{"formula": "antifluorite magnesium stannide", "sg": "No. 225", "experiment": "a = 6.75 Å (antifluorite)", "xc": "r2SCANh", "a-axis lattice constant [angstrom]": 6.746}
{"formula": "rock-salt lanthanum monotelluride", "experiment": "volume = 33.11 Å³/atom (diffraction)", "xc": "revTPSS", "volume [Å³ per atom]": 33.5}
{"formula": "MnV2O4", "sg": "Fd-3m", "experiment": "volume = 11.04 Å³/atom (diffraction)", "xc": "rev-vdW-DF2", "volume [Å³ per atom]": 10.6}
{"formula": "rubidium carbonate", "sg": "No. 14", "xc": "revPBE", "remark": "it relaxed far from the starting structure", "a-axis lattice constant [angstrom]": 6.095, "b-axis lattice constant [angstrom]": 10.342, "lattice parameter c [angstrom]": 7.963, "β angle [degrees]": 92.40}
{"formula": "alpha-VIr", "sg": "No. 65", "experiment": "a = 5.791, b = 6.756, c = 2.796 Å (diffraction, on the paper's own axes)", "xc": "DFT (PBE)", "a-axis lattice constant [angstrom]": 5.820, "b-axis lattice constant [angstrom]": 6.750, "lattice parameter c [angstrom]": 2.813}
{"formula": "chromium(III) fluoride", "sg": "No. 167", "experiment": "formation enthalpy = -266 kcal/mol (298 K)", "xc": "hybrid DFT (HSE06)", "E_f [eV atom⁻¹]": -3.05}
{"formula": "Mn3Al2Si3O12", "sg": "Ia-3d", "experiment": "bulk modulus = 174 GPa (spessartine, 298 K)", "xc": "rev-vdW-DF2", "bulk modulus B [GPa]": 166}
{"formula": "spinel ZnSc2S4", "xc": "DFT (r2SCAN)", "E_f [eV atom⁻¹]": -1.85}
{"formula": "CsCl-type TmCd", "xc": "DFT (PBE)", "polycrystalline shear modulus G [GPa]": 28.3, "polycrystalline elastic modulus E [GPa]": 73.6, "polycrystalline Poisson's ratio ν": 0.298, "c11 [GPa]": 79.5, "c12 [GPa]": 51.5, "c13 [GPa]": 51.5}
{"formula": "marcasite-type ruthenium diphosphide", "xc": "DFT (r2SCAN)", "E_f [eV atom⁻¹]": -0.69}
{"formula": "trigonal cesium antimony chloride", "sg": "No. 150", "experiment": "Cs3Sb2Cl9 (orthorhombic beta phase, Pnma): optical gap = 2.86 eV (UV-vis absorption)", "xc": "r2SCAN0", "calculated minimum direct energy gap [eV]": 3.98}
{"formula": "bismuth oxyiodate", "sg": "No. 29", "xc": "r2SCAN+rVV10", "E_f [eV atom⁻¹]": -0.86}
{"formula": "Ba2Cu3O4Cl2", "sg": "I4/mmm", "experiment": "ordered moment = 0.58 μB (for Cu, 5 K, neutron powder diffraction)", "xc": "hybrid DFT (HSE06)", "spin moment of copper [μ_B]": 0.72}
{"formula": "cerium vanadate", "sg": "No. 141", "experiment": "a = 7.398, c = 6.498 Å", "xc": "SCAN", "a-axis lattice constant [angstrom]": 7.351, "lattice parameter c [angstrom]": 6.447}
{"formula": "L12 PtCu3", "experiment": "formation enthalpy = -43.2 kJ/mol", "xc": "BLYP", "E_f [eV atom⁻¹]": -0.15}
{"formula": "enargite-type copper thiophosphate", "case": "at the r2SCAN geometry", "xc": "r2SCANh", "calculated minimum direct energy gap [eV]": 2.15}
{"formula": "wurtzite-derived Zn2PN3", "xc": "hybrid DFT (HSE06)", "volume [Å³ per atom]": 10.5}
{"formula": "spinel ZnFe2O4", "sg": "Fd-3m", "experiment": "highest zone-centre phonon = 647 cm⁻¹ (spinel, 300 K, Raman spectroscopy)", "xc": "revPBE+D3", "remark": "without LO-TO splitting", "ω_max(Γ) [cm-1]": 608}
{"formula": "Hg3Se2Br2", "sg": "No. 12", "experiment": "volume = 28.79 Å³/atom (diffraction)", "xc": "r2SCAN-L", "volume [Å³ per atom]": 30.4}
{"formula": "CsCl-type cesium bromide", "sg": "No. 221", "experiment": "formation enthalpy = -395 kJ/mol (298 K)", "xc": "r2SCAN+D4", "E_f [eV atom⁻¹]": -2.03}
{"formula": "hexagonal yttrium disilicide", "experiment": "volume = 17.71 Å³/atom (diffraction)", "xc": "DFT-LDA", "volume [Å³ per atom]": 18.1}
{"formula": "cubic thallium(III) oxide", "experiment": "band gap = 1.4 eV (degenerate n-type)", "xc": "r2SCAN0", "calculated band gap [eV]": 1.23}
{"formula": "cubic perovskite rubidium calcium fluoride", "xc": "DFT-LDA", "E_f [eV atom⁻¹]": -3.67}
{"formula": "orthorhombic antimony selenide", "sg": "No. 62", "xc": "r2SCAN+rVV10", "remark": "the highest polar mode's", "zone-center TO phonon frequency [cm-1]": 230}
{"formula": "orthorhombic cesium lead bromide", "experiment": "Young's modulus = 15.8 GPa", "xc": "r2SCAN+D4", "polycrystalline shear modulus G [GPa]": 7.09, "polycrystalline elastic modulus E [GPa]": 19.0, "polycrystalline Poisson's ratio ν": 0.337, "c11 [GPa]": 30.4, "c12 [GPa]": 12.8, "c13 [GPa]": 18.3}
{"formula": "Mn2Al3Si3O11(OH)3", "sg": "No. 11", "experiment": "volume = 9.33 Å³/atom (diffraction)", "xc": "hybrid DFT (HSE06)", "volume [Å³ per atom]": 9.1}
{"formula": "CoP", "sg": "Pnma", "xc": "DFT (PBE)", "bulk modulus B [GPa]": 196}
{"formula": "half-Heusler titanium cobalt antimonide", "experiment": "longitudinal speed of sound = 5.699 km/s, transverse speed of sound = 3.237 km/s, Debye temperature = 416 K (polycrystal, from elastic constants, from speeds of sound)", "xc": "LAK", "speed of sound for longitudinal waves [km s⁻¹]": 5.98, "transverse sound velocity v_t [km s⁻¹]": 3.44, "θ_D [K]": 438}
{"formula": "barium nickel fluoride", "sg": "No. 36", "xc": "B3LYP", "calculated band gap [eV]": 5.90}
{"formula": "antimony selenoiodide", "sg": "No. 62", "experiment": "volume = 31.15 Å³/atom (diffraction)", "xc": "optB88-vdW", "volume [Å³ per atom]": 32.8}
{"formula": "B2 YRh", "experiment": "volume = 19.77 Å³/atom (diffraction)", "xc": "PBE+D3", "volume [Å³ per atom]": 19.5}
{"formula": "NaCl-type cesium fluoride", "experiment": "formation enthalpy = -555 kJ/mol (NaCl type)", "xc": "MACE-MPA-0 (a learned potential that was trained on PBE), at its own relaxed structure and not DFT's", "E_f [eV atom⁻¹]": -2.62}